Computed values

La3RuTe (C2/m)
functional: N12
remark: doubtful: it includes the strain energy of another functional's geometry
formation energy from the elements: -0.69 eV atom⁻¹

MgPb$_{3}$SnS$_{5}$ (R3m, No. 160), (11$\bar{2}$0) face, 4.0 Å thick film
functional: HSE
calculated electronic band gap: 2.61 eV

SrIr$_{2}$In$_{2}$ (P4/nmm, No. 129)
functional: GGA-PBEsol
remark: without LO-TO splitting
highest-frequency Γ mode without LO–TO splitting: 207 1/cm

Cu$_{3}$Si$_{2}$ (R$\bar{3}$m, No. 166), (10$\bar{1}$1) face, 9.3 Å thick film
functional: GGA-PBEsol
calculated electronic band gap: 0.00 eV

L12 Fe$_{3}$Ga (Pm$\bar{3}$m, No. 221), $\mathrm{Au_{Fe}}$, 1 of 24 replaced
functional: MACE-MPA-0 (machine-learned potential)
energy of substitution: 0.66 eV

BiSbSTeSe (Cm, No. 8)
functional: rev-vdW-DF2
CBM effective mass: 0.37 m0

Sr2CaAg6 (P6/mmm), (10-10) surface, 7.1 Å film
functional: r²SCAN
mean density of states in a window of roughly ±0.2 eV centred on E$_{F}$: 0.316 states/eV per atom

BaSr2FeO5 (Immm), (010) surface, 8.8 Å film
functional: r²SCAN
remark: doubtful
net magnetic moment μ: 0.43 μB/atom

SrMgAu (Pnma, No. 62), (001) face, 8.9 Å thick film
functional: GGA-PBEsol
work function: 2.56 eV

In5GaTeSe5 (Cm)
functional: HSE06+D3
average interlayer spacing: 8.657 Å

MoPd$_{3}$ (R$\bar{3}$m, No. 166), (11$\bar{2}$0) face, 6.9 Å thick film
functional: r²SCAN
nearest-neighbor distance averaged over all atoms: 2.626 Å
film thickness t from the outermost nuclear positions: 5.421 Å
shortest interatomic contact: 2.504 Å

Cd$_{5}$Se$_{4}$Te (I$\bar{4}$, No. 82), (100) face, 9.7 Å thick film
functional: DFT-LDA
calculated smallest direct gap: 0.903 eV
measured: CdSe0.8Te0.2 (alloy, P63mc): band gap = 1.56 eV (film, optical absorption)

La$_{2}$Ru$_{5}$Si$_{4}$ (Fmmm, No. 69)
functional: DFT-LDA
mean density of states in a window of roughly ±0.4 eV centred on E$_{F}$: 0.365 states/eV per atom

TiNi$_{2}$Si$_{3}$ (I4/mmm, No. 139), (101) face, 11.0 Å thick film
functional: GGA-PBEsol
surface energy: 2.07 J m-2

InSb$_{2}$S$_{4}$F, $\mathrm{Ge_{Sb}}$ (5-fold site) in a sheet, 1 of 8 replaced
functional: DFT-LDA
remark: doubtful
conduction band minimum below the vacuum level: 5.24 eV

TiSnPtS$_{6}$ (R3, No. 146), sheet, 2L
functional: r2SCAN+D3(BJ)
energy of cleavage: 0.35 J m-2

Tl2SeCl2Br4 (I4/m), (101) surface, 17.4 Å film
functional: HSE
conduction band minimum below the vacuum level: 4.47 eV

Fe$_{2}$PtNi (I$\bar{4}$m2, No. 119), (100) face, 5.5 Å thick film
functional: PET-OMat-S (machine-learned potential)
surface energy: 2.21 J m-2

BaMgSi (Pnma, No. 62), (010) face, 9.5 Å thick film
functional: GGA-PBEsol
conduction band minimum below the vacuum level: 2.75 eV

Ca$_{2}$PtAu (P4/mmm, No. 123)
functional: HSE
mean density of states in a window of roughly ±0.4 eV centred on E$_{F}$: 0.362 states/eV per atom

HgZn$_{2}$S$_{2}$Se (P3m1, No. 156), $\mathrm{Vac_{Se}}^{0}$ (next to 1 Hg and 3 Zn), 36-atom host supercell, chemical potentials taken from the elemental phases
functional: DFT-LDA
remark: doubtful: it includes the strain energy of another functional's geometry
formation enthalpy: 2.72 eV

Y2VO5 (C2/c)
functional: revM06
remark: doubtful
calculated largest spacing between adjacent energy levels near the Fermi level: 5.404 eV

Ca$_{4}$BiTe$_{2}$Br (I4/mmm, No. 139)
functional: GGA-PBEsol
reciprocal of the direction-averaged inverse hole effective mass: 0.399 m0
polycrystalline shear modulus in the Voigt-Reuss-Hill approximation: 22.20 GPa
isotropic Young's modulus in the Voigt–Reuss–Hill (VRH) scheme: 55.17 GPa
elastic tensor component C$_{11}$: 88.65 GPa
elastic tensor component C$_{12}$: 12.85 GPa

Ca6SnSiNF (F-43m)
functional: optB88-vdW
remark: doubtful: it includes the strain energy of another functional's geometry
ΔH$_{mix}$ relative to Ca$_{6}$Sn$_{2}$NF (Fm$\bar{3}$m) and Ca$_{6}$Si$_{2}$NF (Fm$\bar{3}$m): 6.649 meV/atom